Calculated properties

Formula & Symmetry & System & Method & Remark & Cell volume per atom [Å^3/atom] & lab value \\
\hline
HfNbO₄ & Pmmn, #59 & biaxial ε∥ = +1%, (001) plane & PBE & - & 11.3 & - \\
IrRhCo$_{2}$ & R$\bar{3}$m, No. 166 & - & PBEsol & - & 12.3 & - \\
Mn3Co & P4/mmm & +1% biaxial strain in the (001) plane & PBE & doubtful & 11.8 & - \\
Zr$_{5}$CN$_{4}$ & R$\bar{3}$m, No. 166 & - & PBEsol & - & 12.0 & - \\
NbZr$_{3}$O$_{8}$ & Pmmm, No. 47 & - & r2SCAN & - & 10.8 & - \\
Mo3RuNi2Si3 & P3m1 & -0.5% biaxial strain in the (0001) plane & SevenNet-l3i5 (machine-learned potential) & - & 15.0 & - \\
FeCoNi2 & Pmmm & - & SevenNet-l3i5 (machine-learned potential) & - & 11.0 & - \\
Au$_{2}$HgPb & P$\bar{6}$m2, No. 187 & at 0.5 GPa & PET-OMat-S (machine-learned potential) & - & 25.2 & - \\
ordered Si$_{0.5}$Sn$_{0.5}$ & P3m1, No. 156 & -1.5% biaxial strain in the (0001) plane & MACE-MPA-0 (machine-learned potential) & - & 27.0 & - \\
TlAlPAs & R3m, No. 160 & - & PBE & - & 25.9 & - \\
TlAsF$_{6}$ & R$\bar{3}$, No. 148 & - & r2SCAN+rVV10+SOC & - & 14.4 & - \\
WAl$_{4}$ & Cm, No. 8 & -1% biaxial strain in the (010) plane & PET-OMat-S (machine-learned potential) & - & 15.9 & - \\
2H-Ge & - & - & GFN1-xTB (tight binding) & - & 24.4 & Ge (Fd-3m): volume = 22.64 Å³/atom (298 K, diffraction) \\
LiCo$_{6}$B$_{4}$ & P$\bar{6}$m2, No. 187 & - & PBE & - & 8.6 & - \\
LiFe$_{6}$Ge$_{3}$Si & R3m, No. 160 & -2.4% uniaxial strain along [0001] & MACE-MPA-0 (machine-learned potential) & - & 12.5 & - \\
Ta$_{3}$NbCN$_{3}$ & Cm, No. 8 & at 12 GPa & PET-OMAD-S (machine-learned potential) & - & 12.5 & - \\
Sr2SnPbO6 & P4mm & - & LDA & - & 14.3 & - \\
Hf2Si2PI & P4mm & -1% uniaxial strain along [001] & SevenNet-0 (machine-learned potential) & doubtful: it relaxed to a cell whose proportions differ from the given one's by over 8% & 20.5 & - \\
wurtzite BeS & P63mc & at 20 GPa & PBE & - & 12.4 & - \\
NiSi$_{2}$ & Fm$\bar{3}$m, No. 225 & - & MS2 & - & 13.2 & volume = 13.17 Å³/atom (diffraction) \\
gamma-TiCu & P4/nmm, No. 129 & -0.5% biaxial strain in the (100) plane & PBEsol & - & 13.8 & unstrained TiCu (P4/nmm): volume = 14.22 Å³/atom (diffraction) \\
SnHfSiO$_{6}$ & P2, No. 3 & +1% biaxial strain in the (001) plane & MACE-MPA-0 (machine-learned potential) & - & 20.4 & - \\
Hf$_{3}$NbTi$_{2}$C$_{6}$ & C2/m, No. 12 & -0.5% biaxial strain in the (001) plane & PBE & - & 11.5 & - \\
rock-salt SnSe & Fm-3m & - & SevenNet-0 (machine-learned potential) & - & 27.8 & volume = 27.27 Å³/atom (diffraction) \\